crystal	space group	method	volume [Å³/atom]	experiment
ThGeO4	P4/nbm	DFT-r2SCAN	12.6	ThGeO4 (I41/amd): volume 14.24 Å³/atom (diffraction)
Sc₂NiB₂	No. 71	DFT-r2SCAN	12.2	-
FeRuPt₆	No. 221	DFT-r2SCAN	14.8	-
CsNiO₂	No. 33	r2SCAN+U	17.7	-
GaCrTe₃	No. 160	r2SCAN+rVV10	28.6	-
Ca₃AlP₃	No. 62	r2SCAN+rVV10	22.5	-
Rb₂PbAs₂	No. 72	DFT-HSE06	38.8	-
Mg₂Zr₅Pt	No. 140	DFT-r2SCAN	22.1	-
La₂Zn₁₇	No. 166	DFT-r2SCAN	16.3	volume 16.89 Å³/atom (diffraction)
Cs₂CuBeF₆	No. 11	DFT-r2SCAN	17.5	-
Sr₂CuPdO₄	No. 11	DFT-r2SCAN	14.7	-
KMn₂P₂	No. 139	DFT-r2SCAN	20.9	-
U₂MnSi₃	No. 25	DFT-r2SCAN	18.8	-
Y₂Be₇S	No. 155	DFT-r2SCAN	13.9	-
SbCl2F	Ama2	r2SCAN+D4	26.2	-
LuBiO3	Ccc2	r2SCAN+rVV10	16.9	-
Tm₃Mg₅Pd₈	No. 221	DFT-r2SCAN	17.6	-
PI4Cl3	P21/m	r2SCAN+D4	40.4	-
Rb₇Fe₂F₁₁	No. 15	r2SCAN+U	18.9	-
Cs₂(BF₄)Cl	No. 140	DFT-r2SCAN	22.9	-
YCl₃	No. 176	vdW-DF-cx	23.1	YCl3 (C2/m): volume 31.05 Å³/atom (diffraction)
CsCaInSe₃	No. 63	DFT-PBE	34.9	-
BeCoSiO₄	No. 24	DFT-r2SCAN	9.5	-
HfSbNS	No. 2	DFT-PBE	23.8	-